Calculated properties

## Ag3ClF4 (Cc)
r²SCAN results
cell volume per atom: 16.9 Å3/atom

## Fe5Sn(PO4)6 (R3)
r2SCAN+U results
cell volume per atom: 12.2 Å3/atom

## C10H6N2O2 (P-1)
r2SCAN+rVV10 results
cell volume per atom: 10.3 Å3/atom
experiment: volume = 11.17 Å³/atom (293 K, diffraction)

## Eu3SbO6 (R-3)
r²SCAN results
cell volume per atom: 15.7 Å3/atom

## Zr3Zn2Ga (Cmmm)
r²SCAN results
cell volume per atom: 18.4 Å3/atom

## Ir2InB2 (I4/mmm)
r²SCAN results
cell volume per atom: 12.6 Å3/atom

## SrTl (Pm-3m)
r²SCAN results
cell volume per atom: 33.6 Å3/atom
experiment: volume = 32.58 Å³/atom (diffraction)

## CsLuNiO3 (Cmcm)
r2SCAN+U results
cell volume per atom: 17.5 Å3/atom

## cesium hexafluoromanganate(IV) (Fm-3m)
r2SCAN+U results
cell volume per atom: 19.9 Å3/atom

## Na2USe3 (C2/m)
r2SCAN+rVV10 results
cell volume per atom: 25.7 Å3/atom

## Ba2B5O9(OH) (P2_1/c)
r²SCAN results
cell volume per atom: 11.7 Å3/atom
experiment: volume = 11.64 Å³/atom (293 K, diffraction)

## Co5Ge3 (Cmcm)
r²SCAN results
cell volume per atom: 12.3 Å3/atom

## Li2RaMnV2O8 (P-3)
r2SCAN+U results
cell volume per atom: 12.7 Å3/atom

## C22H22CuN8O4 (P-1)
r2SCAN+rVV10 results
cell volume per atom: 9.6 Å3/atom

## Mg2NiRh5B2 (P4/mbm)
r²SCAN results
cell volume per atom: 12.4 Å3/atom

## Cu5AgAl2 (Pbam)
r²SCAN results
cell volume per atom: 12.9 Å3/atom

## Y7S (Cmcm)
r²SCAN results
cell volume per atom: 29.9 Å3/atom

## Li2HgS2 (C2/m)
r²SCAN results
cell volume per atom: 22.7 Å3/atom

## LaNbO4 (I41/a)
r²SCAN results
cell volume per atom: 14.2 Å3/atom
experiment: LaNbO4 (C2/c): volume = 13.95 Å³/atom (diffraction)

## Ba(N3)Br (P2_1/m)
r²SCAN results
cell volume per atom: 20.8 Å3/atom

## La2Ir (Pnma)
r²SCAN results
cell volume per atom: 33.8 Å3/atom

## Tl3Y2SbS6 (C2/m)
r2SCAN+rVV10 results
cell volume per atom: 25.7 Å3/atom

## Ti2PtAuAl2 (P-6m2)
r²SCAN results
cell volume per atom: 15.9 Å3/atom

## GaVMoO6 (P4_2nm)
r2SCAN+U results
cell volume per atom: 10.3 Å3/atom

## CoSb2O3At2 (P-1)
r2SCAN+rVV10 results
cell volume per atom: 24.1 Å3/atom

## PbSiTe3 (C2/m)
r2SCAN+rVV10 results
cell volume per atom: 34.3 Å3/atom

## Fr3(B12H12)Br (R-3m)
r²SCAN results
cell volume per atom: 14.1 Å3/atom

## WCrB2 (Amm2)
r²SCAN results
cell volume per atom: 9.5 Å3/atom

## Rb3Ga(IO3)6 (P-1)
r²SCAN results
cell volume per atom: 17.0 Å3/atom

## YAu4Al3 (P4/mmm)
r²SCAN results
cell volume per atom: 19.2 Å3/atom

## AuRh2Se4 (Fd-3m)
r²SCAN results
cell volume per atom: 20.9 Å3/atom

## sodium thioarsenate (P-42_1c)
r²SCAN results
cell volume per atom: 22.0 Å3/atom